Crystal, Symmetry, Case, Theory, Remark, Volume [Å³ per atom], expt.
Fe2Ni9Cu, P4/mmm, -, EAM (force field), -, 11, -
orthorhombic intermetallic Zr3Sn, #63, -, GGA-PBEsol, -, 22, Zr3Sn (Pm-3n): volume = 22.31 Å³/atom (diffraction)
cubic RbCs2AsF6, #225, +2.4% isotropic strain within the (110) plane, GGA-PBEsol, -, 21, -
rhombohedral chromium molybdenum silicide (Cr3Mo3Si2), #148, at a pressure of 5 GPa, r²SCAN, -, 13, -
tetragonal intermetallic Fe3Ni5, #123, at a pressure of 3 GPa, SevenNet-l3i5 (machine-learned potential), -, 11, -
Pd7Pb, Fm-3m, -, GGA-PBEsol, -, 15, -
monoclinic cadmium mercury magnesium telluride (Cd2HgMgTe4), #8, -, HSE, -, 35, -
Nb3HfSi2Sn2, P-6m2, -, r²SCAN, -, 20, -
HfZr4Zn, P4/mmm, -, GGA-PBEsol, -, 21, -
rhombohedral hafnium indium sulfide (HfInS2), #166, -, PET-OMat-S (machine-learned potential), -, 25, -
LaHgSbS, R-3m, -, GGA-PBEsol, -, 28, -
orthorhombic mercury fluoride (HgF2), #62, -, PET-MAD-S 1.6+D3(BJ) (machine-learned potential), -, 13, HgF2 (Fm-3m): volume = 14.17 Å³/atom (diffraction)
CClN, I4mm, at 4 GPa, optB88-vdW, -, 18, CClN (Pmmn) at ambient pressure: volume = 21.63 Å³/atom (diffraction)
orthorhombic Zn3CdSe3Te, #44, -, Stillinger-Weber (force field), -, 25, -
cubic intermetallic VMnFeIn, #216, -, r²SCAN, doubtful, 15, -
Pb3S2Te, P-3m1, P3m1 order with 33% unlike pairs, HSE, -, 29, -